{"compound": "C15H11Cl2NO4", "space_group": "P-1, #2", "method": "r²SCAN + spin-orbit coupling", "valence spin splitting [meV]": 0.00, "valence spin splitting coefficient α [eV Å]": 0.00, "conduction spin splitting [meV]": 0.00, "conduction spin splitting coefficient α [eV Å]": 0.00}
{"compound": "PdRhSe4", "space_group": "P2/m, #10", "method": "r²SCAN+rVV10", "states at the Fermi level per eV per atom of its element (Pd 4d)": 0.14, "states at the Fermi level per eV per atom of its element (Rh 4d)": 0.29, "states at the Fermi level per eV per atom of its element (Se 4p)": 0.27}
{"compound": "AmCm3Zr4O14", "space_group": "R-3m, #166", "method": "r²SCAN", "net moment [μB per formula unit]": 1, "magnetisation [T]": 0.038}
{"compound": "HfZrCo", "space_group": "Fmmm, #69", "method": "r²SCAN", "plasma frequency [eV]": 2.52, "rms Fermi velocity [×10⁵ m/s]": 2.44, "resistivity times mean free path [×10⁻¹⁶ Ω m²]": 20.2, "lowest plasma frequency [eV]": 2.43, "highest plasma frequency [eV]": 2.62, "resistivity times mean free path along best axis [×10⁻¹⁶ Ω m²]": 19.1}
{"compound": "C5H5NO3S", "space_group": "P2_1/c, #14", "method": "HSE06", "calculated least direct gap [eV]": 4.28, "calculated band gap with spin-orbit coupling [eV]": 4.26}
{"compound": "PmSeCl", "space_group": "P2_1/m, #11", "method": "r²SCAN+rVV10", "distance to the next valence band [eV]": 0.36}
{"compound": "CaReO4", "space_group": "Pbcn, #60", "method": "r²SCAN", "calculated band gap [eV]": 0.4}
{"compound": "LiTl2MnF6", "space_group": "I4/mmm, #139", "method": "r²SCAN + spin-orbit coupling", "magnetic anisotropy constant [MJ/m³]": 0.79, "magnetic anisotropy energy [meV per magnetic atom]": 0.70, "magnetic anisotropy field [T]": 6.0, "magnetic hardness parameter": 3.02, "bound on the energy product [kJ/m³]": 22, "spin magnetisation [T]": 0.33}
{"compound": "Li3Cr2TiO6", "space_group": "P-1, #2", "method": "r²SCAN+U", "electron mass (along a) [m_e]": 0.99, "electron mass (along b) [m_e]": 2.7}
{"compound": "UCm2N4", "space_group": "Pbam", "method": "r²SCAN", "nearest neighbours (U–N) [Å]": 2.07, "nearest neighbours (Cm–N) [Å]": 2.37}
{"compound": "MoMnFe4", "space_group": "F-43m, #216", "method": "r²SCAN", "permittivity at 633 nm (ε1)": 2.4, "permittivity at 633 nm (ε2)": 36}
{"compound": "Ba2GeBr6", "space_group": "P21/c", "method": "HSE06", "calculated least direct gap [eV]": 3.93, "calculated band gap with spin-orbit coupling [eV]": 3.81}
{"compound": "Mg8Pt2Bi3", "space_group": "Cmmm", "method": "r²SCAN", "states at Fermi level with spin-orbit coupling [per eV per atom]": 0.21}
{"compound": "MgHf2C", "space_group": "R-3m, #166", "method": "r²SCAN", "states at Fermi level with spin-orbit coupling [per eV per atom]": 0.51, "cohesive energy with spin-orbit coupling [eV/atom]": 5.90}
{"compound": "Rb2Nb3O5Cl7", "space_group": "C2/c, #15", "method": "r²SCAN", "distance to the next valence band [eV]": 0.00}
{"compound": "FrReF6", "space_group": "R-3m, #166", "method": "r²SCAN", "nearest neighbours (Re–F) [Å]": 1.89, "nearest neighbours (Fr–F) [Å]": 3.19}
{"compound": "La2Ni4SnSb3", "space_group": "P-4m2, #115", "method": "r²SCAN", "interband ε2 (0.5 eV)": 36, "interband ε2 (0.75 eV)": 27, "interband ε2 (1 eV)": 20, "interband ε2 (1.25 eV)": 18, "interband ε2 (1.5 eV)": 15, "interband ε2 (2 eV)": 15}
{"compound": "K2Ga2As2O7", "space_group": "Imm2, #44", "method": "r²SCAN + spin-orbit coupling", "r2SCAN gap with the coupling [eV]": 3.91}
{"compound": "Au3Sn4As", "space_group": "Cmmm, #65", "method": "r²SCAN", "states at Fermi level with spin-orbit coupling [per eV per atom]": 0.42}
{"compound": "C2H7N3S", "space_group": "P2_1/c, #14", "method": "r²SCAN+rVV10", "volume [Å³/atom]": 9, "observed": "volume = 9.57 Å³/atom (298 K, diffraction)"}
{"compound": "In2BiAs", "space_group": "I-42d", "method": "r²SCAN+rVV10", "states at the Fermi level per eV per atom of its element (In 5s)": 0.00, "states at the Fermi level per eV per atom of its element (In 5p)": 0.001, "states at the Fermi level per eV per atom of its element (Bi 6s)": 0.00, "states at the Fermi level per eV per atom of its element (Bi 6p)": 0.008, "states at the Fermi level per eV per atom of its element (As 4s)": 0.00, "states at the Fermi level per eV per atom of its element (As 4p)": 0.006}
{"compound": "BiMg2O2(PO4)", "space_group": "Cmcm, #63", "method": "r²SCAN", "hole mass (along c) [m_e]": 1.3, "hole mass (along a) [m_e]": 2.2, "hole mass (along b) [m_e]": 27}
{"compound": "C12H20Ca2CuN6O22", "space_group": "P-1, #2", "method": "r²SCAN + spin-orbit coupling", "orbital moments (spins along [0.13 −0.17 1], Cu) [μB]": 0.023, "orbital moments (spins along [−0.89 1 0.11], Cu) [μB]": 0.027}
{"compound": "CaAsSe3", "space_group": "P2_1/c, #14", "method": "r²SCAN+rVV10", "electron mass (at 22° from the normal to the bc plane) [m_e]": 0.75, "electron mass (along b) [m_e]": 3.8, "electron mass (along [10−1]) [m_e]": 5.8}